Calculated properties

DFT-PBEsol predicts that MgBe$_{2}$P$_{2}$ (P-3m1) has a formation energy from the elements of -0.50 eV atom⁻¹.
SCAN+rVV10 gives substitutional C on the N site (next to 4 In) in In$_{4}$GaN$_{5}$ (I-4) (1 in 15) (remark: doubtful: it includes the strain energy of another functional's geometry) a substitution energy of 3.44 eV.
DFT-PBEsol gives the (100) surface of HfNb2Si2 (P4/mbm) (10.2 Å film) an average DOS within approximately ±0.2 eV of the Fermi level of 0.777 states/eV per atom.
HISS+SOC gives BaMgS$_{2}$(100) (Pnma) (10.7 Å film) a CBM depth below vacuum of 3.27 eV.
r²SCAN+SOC gives Sn substituting for Ge in Y2CdGe2 (P4/mbm) (1 in 12) an average DOS within approximately ±0.4 eV of the Fermi level of 0.278 states/eV per atom.
DFT (LDA) gives CeHg(110) (Pm-3m) (8.0 Å film) a largest local spin magnetic moment μ$_{spin}$ of 0.929 Bohr magnetons.
MACE-MPA-0 (machine-learned potential) gives MgNi$_{6}$P$_{4}$ (P-6m2) a G$_{H}$ of 51.83 GPa, a Hill Young's modulus E$_{H}$ of 139.3 GPa, a stiffness matrix element C11 of 236.9 GPa, a stiffness matrix element C12 of 104.8 GPa, a stiffness matrix element C13 of 110.7 GPa and a stiffness matrix element C33 of 210.0 GPa.
DFT-PBEsol gives V$_{2}$Se$_{3}$(010) (Cm) (20.6 Å film) a vacuum work function of 4.75 eV.
PBEsol+DMFT gives CoNiAl2 (P4/mmm) a largest local d moment surviving at long times in the paramagnet of 0.275 Bohr magnetons, a largest instantaneous d-shell magnetic moment of 1.327 Bohr magnetons and a quasiparticle mass enhancement of 1.428.
rSCAN predicts that YF$_{3}$ (Pm-3m) has a volume of 20.4 Å³/atom. Experiment gives YF3 (Pnma) a volume of 11.95 Å³/atom (diffraction).
DFT-HSE06 predicts that substitutional Lu on the Ti site in TiCoSi (P31m) (1 in 9) has an average DOS within approximately ±0.4 eV of the Fermi level of 0.335 states/eV per atom.
DFT-r2SCAN predicts that Ca$_{3}$SiO$_{4}$Br$_{2}$ (P-1) has a volume of 18.0 Å³/atom.
PET-OMat-S (machine-learned potential) gives the (010) surface of MnCoGe (Pnma) (3.7 Å film) a surface energy γ of 1.69 J m⁻².
DFT-HSE06 gives substitutional Zn on the Ga site in SrIrGaO$_{6}$ (P312) (1 in 6) a substitution energy of 3.24 eV.
WC predicts that FePt$_{4}$Ni$_{4}$ (I4/mmm) (remark: doubtful: it includes the strain energy of another functional's geometry) has a formation energy from the elements of -0.13 eV atom⁻¹.
DFT-HSE06 predicts that the (010) surface of MnOF2 (P21/c) (7.4 Å film) has an E$_{vac}$ − E$_{VBM}$ of 7.12 eV.